- yttrium cobalt carbide YCoC (P4$_2$/mmc): DFT-r2SCAN spectral bandwidth of optical hyperbolicity 0.00 eV, chroma 3, L* colour parameter 74, a* (+ red, − green) 2, b* value 3, total solar absorptance of a smooth, flat surface 53 %
- barium magnesium antimonide BaMg$_2$Sb$_2$ (P$\bar{3}$m1), temperature: 600, carriers: holes, doping: 19: phonons at Γ and the response to a field (r2SCAN+rVV10) DC dielectric constant specified in the AMSET settings 14.3, effective phonon energy for polar optical scattering 21 meV
- scheelite-type silver perrhenate: DD-r2SCANH with spin-orbit coupling calculated band gap E$_g$ 4.04 eV
- barium copper iodide Ba$_2$Cu$_2$I (P$\bar{6}$m2): DFT-r2SCAN calculated band gap E$_g$ 0.00 eV
- YPd5P (P4/mmm): DFT-PBEsol density ρ 9.78 g/cm3, DOS(E$_F$) 0.31 per eV per atom
- PSCl (Cc): rev-vdW-DF2 calculated minimum direct band gap 2.64 eV
- BrN$_3$Sr$_2$U (P4/nmm): DFT-r2SCAN cell volume per atom 19.9 Å³ per atom
- Y5AlSn2 (Cmcm): DFT-r2SCAN cell volume per atom 28.4 Å³ per atom
- ferroelectric lithium niobate (R3c): time-dependent r2SCAN energy loss at the strongest EEL peak by time-dependent density functional theory 25.1 eV
- Br$_4$Cd$_2$PtTe$_2$ (R$\bar{3}$m): vdW-DF3-opt2 density ρ 6.46 g/cm3
- Br$_3$Er$_2$NdO$_3$ (P$\bar{3}$m1): DFT-r2SCAN density ρ 6.46 g/cm3, E$_{compound}$ − E$_{competing}$ phases 40 meV/atom
- BiCuOS (P4/nmm): DFT-HSE06 heat of formation -0.70 eV per atom
- beta-copper(I) thiocyanate (P6$_3$mc): DFT-r2SCAN ion-clamped dielectric constant 4.59, min ω$_{opt}$(Γ) 26 cm^-1, max. Gamma-point phonon frequency (incl. LO/TO splitting) 2207 cm^-1
- calcium silver chloride CaAgCl$_3$ (R3c): r2SCAN+rVV10 cell volume per atom 25.2 Å³ per atom
- lanthanum lutetium yttrium antimonide La$_2$LuYSb$_2$ (P$\bar{4}$m2): DFT-r2SCAN (remark: the magnetic order is undecided) magnetic moment 0.06 Bohr magnetons per atom
- thorium nitride bromide (ThNBr) (P4/nmm): HSE06+D3 cell volume per atom 20.1 Å³ per atom
- CsLiMoO4 (R3): DFT-r2SCAN high-frequency dielectric constant ε$_∞$ (r2SCAN) 2.59 [experiment: CsLiMoO4 (cubic, point group -43m, F-43m): electronic permittivity 2.468 (single crystal, prism coupling with Sellmeier fit)]
- Zr$_3$Bi intermetallic (Pm$\bar{3}$n): linear response in PBEsol electron-phonon coupling parameter λ$_{el}$-ph 1.47
- BBeLiN$_2$ (Pmm2): DFT-r2SCAN density ρ 2.07 g/cm3, E$_{compound}$ − E$_{competing}$ phases 60 meV/atom, crystal binding energy relative to isolated atoms 5.33 eV per atom
- BaPdCd (P63/mmc): anisotropic Eliashberg theory in PBEsol critical temperature within the anisotropic Migdal–Eliashberg formalism 0.0 K
- PaRe$_2$ intermetallic (Fd$\bar{3}$m): DFT-r2SCAN magnetic moment 0.00 Bohr magnetons per atom
- cesium rubidium bismuth chloride Cs$_2$RbBiCl$_6$ (R$\bar{3}$): DFT-HSE06 calculated band gap E$_g$ 5.00 eV
- BrCl$_2$GeRb (Pna2$_1$): DFT-r2SCAN magnetic moment 0.00 Bohr magnetons per atom
- cubic Laves phase Co$_2$Lu: PBEsol, quasi-harmonic to first order α$_L$ (directional mean, 300 K, PBEsol) 11.3 ppm/°C, average α$_L$ (PBEsol, 300–1000 K) 11.6 ppm/°C, Grüneisen γ (PBEsol, 300 K) 1.59, (∂P/∂T)_V at room temperature from PBEsol 4.62 MPa/K